- orthorhombic CrPd4Au (Pmmm): r2SCAN net moment 0.57 μB/atom
- cubic CoW (Pm-3m), at the lattice parameters of CoFe: LDA net moment 0.00 μB/atom
- orthorhombic Hf3MoZr2C2N4 (Amm2): r2SCAN net moment 0.11 μB/atom
- L12 CrPt3 (Pm-3m), (001)-plane biaxial strain: +1.5%: LAK net moment 0.85 μB/atom; vs experiment: CrPt3 (Pm-3m): net moment 0.63 μB/atom (from the magnetisation, on an annealed alloy)